Simulation summary

With GGA-PBEsol, we obtain for ordered LaI1.5Br1.5 (P-6, No. 174) (under biaxial strain of -1% in the (11-20) plane) a unit-cell parameter c of 4.491 angstrom, a density ρ of 5.588 g/cm³, a mean nearest-neighbor separation of 3.150 angstrom, a shortest I nearest-neighbour distance of 3.252 angstrom, a largest I–ligand distance in the first coordination shell of 4.110 angstrom and a lattice strain Δd/d_0 of the (11-20) planes of 1.088 %.

Calculations on CaZn2P2 (P-3m1) with GGA-PBEsol yield a unit-cell parameter a of 3.986 angstrom, a unit-cell parameter c of 6.733 angstrom, a density ρ of 4.171 g/cm³, a mean nearest-neighbor separation of 2.506 angstrom, a shortest Ca nearest-neighbour distance of 2.898 angstrom and a largest Ca–ligand distance in the first coordination shell of 2.898 angstrom. Experimentally, it has a = 4.038, c = 6.836 Å (trigonal P-3m1 Zintl phase, powder X-ray diffraction refinement).

Calculations on MgZnGe2O6 (R3, No. 146) (under biaxial strain of +1% in the (0001) plane) with GGA-PBEsol yield a unit-cell parameter a of 5.019 angstrom, a unit-cell parameter c of 13.74 angstrom, a density ρ of 5.499 g/cm³, a mean nearest-neighbor separation of 1.913 angstrom, a shortest Zn nearest-neighbour distance of 1.998 angstrom and a largest Zn–ligand distance in the first coordination shell of 1.998 angstrom.

With DFT-LDA, we obtain for rock-salt CrN (Fm-3m) (remark: not the ground state; doubtful) an elastic stiffness constant C11 of 651.1 GPa. Experiment gives CrN (Fm-3m) a C11 of 540 GPa (film, X-ray diffraction strain analysis of a polycrystalline coating).

Calculations on Zr2MoN3 (Immm, No. 71) with GGA-PBE yield a DOS within ~0.2 eV of E_F of 0.424 states/eV per atom.

With r²SCAN, we obtain for ScGe2SbSe5 (P3m1, No. 156) a theoretical lowest direct band-gap energy E_dir of 0.760 eV.

With DFT-LDA, we obtain for Sm2YCdZn4 (R-3m, No. 166) (uniaxially strained by -3% along [0001]) a V/N of 20.0 Å3/atom.

With PET-OMat-S (machine-learned potential), we obtain for Ga2SbCl (R-3m, No. 166) a V/N of 25.7 Å3/atom.

Calculations on LiGaHf2O6 (Pmm2, No. 25) with GGA-PBEsol yield a theoretical lowest direct band-gap energy E_dir of 1.933 eV.

With GGA-PBE, we obtain for Ag2InGaTe4 (Ama2, No. 40) (under biaxial strain of +1% in the (001) plane) a largest Te–ligand distance in the first coordination shell of 3.000 angstrom and a lattice strain Δd/d_0 of the (001) planes of -1.356 %.

With PET-OMat-S (machine-learned potential), we obtain for Ni4AgZn5 (P4/mmm) (-0.75% uniaxial strain along [110]) a V/N of 12.8 Å3/atom.

With DFT-LDA, we obtain for Ga2AlSbAs2 (Cm) (+1% biaxial strain in the (001) plane) a harmonic average of the effective mass of holes over crystal directions of 0.101 mₑ, a strain energy of 1.845 meV/atom and a mean in-plane stress σ_∥ (positive = tensile) of 1.220 GPa.

Calculations on stannic oxide (P3221, No. 154) with MACE-MPA-0 (machine-learned potential) yield a V/N of 19.4 Å3/atom. Measurements on SnO2 (P42/mnm) find a volume of 11.92 Å³/atom (diffraction).

Calculations on LiScS2 (R-3m) with GGA-PBEsol yield a density ρ of 2.788 g/cm³, a mean nearest-neighbor separation of 2.572 angstrom, a unit-cell parameter a of 3.648 angstrom, a unit-cell parameter c of 17.99 angstrom and an average distance from the Sc site to its 6 nearest neighbors of 2.558 angstrom. When it is measured, a = 3.687, c = 18.318 Å (α-NaFeO2 type).

With GGA-PBEsol, we obtain for SrCaHf2O6 (P4/mmm) (remark: doubtful) a harmonic average of the effective mass of holes over crystal directions of 1.225 mₑ.

With DFT-LDA, we obtain for HfZrGa (Ima2, No. 46) (same cell size and shape as HfZrAl) a mean nearest-neighbor separation of 2.768 angstrom and an average distance from the Ga site to its 10 nearest neighbors of 2.806 angstrom.

Calculations on Al4HfZrC5 (R3m) (-2% biaxial strain in the (11-20) plane) with r²SCAN yield a DOS within ~0.4 eV of E_F of 0.137 states/eV per atom.

With GGA-PBEsol, we obtain for rock-salt gallium(III) phosphide a density ρ of 5.074 g/cm³, a mean nearest-neighbor separation of 2.545 angstrom, a unit-cell parameter a of 5.089 angstrom and a minimum pair distance r_min around Ga sites of 2.545 angstrom. As measured, GaP (zincblende, F-43m) has a density of 4.13 g/cm³ (300 K).

Calculations on ordered Si0.5Ge0.5 (R-3m, No. 166) (under biaxial strain of +3% in the (10-10) plane) with GFN1-xTB (tight binding) yield a strain energy of 18.12 meV/atom and a mean in-plane stress σ_∥ (positive = tensile) of 3.974 GPa.

With PET-OMat-S (machine-learned potential), we obtain for HfMoN2 (P-6m2) a K_0 of 298 GPa.

Calculations on Ni2AuSb (Fm-3m, No. 225) with MACE-MPA-0 (machine-learned potential) yield a modulus of rigidity (Hill average) of 8.58 GPa, an isotropic Young's modulus in the Voigt–Reuss–Hill (VRH) scheme of 25.21 GPa, an elastic stiffness constant C11 of 142.4 GPa, an elastic stiffness constant C12 of 134.9 GPa, an elastic stiffness constant C44 of 14.80 GPa and a polycrystalline Poisson's ratio ν (Hill average) of 0.469.

With r²SCAN, we obtain for Ge3Si11 (Imm2, No. 44) (uniaxially strained by +1.5% along [100]) a harmonic average of the effective mass of holes over crystal directions of 0.199 mₑ, a strain energy of 2.361 meV/atom and a uniaxial tensile stress (negative in compression) of 2.454 GPa.

Calculations on costibite CoSbS (Pmn21) (-2% biaxial strain in the (100) plane) with GGA-PBEsol yield a V/N of 16.0 Å3/atom. Experimentally, unstrained CoSbS (Pmn21) has a volume of 17.15 Å³/atom (diffraction).

With GGA-PBE, we obtain for scandium tantalate (P21/c, No. 14) an effective mass of electrons of 1.40 mₑ.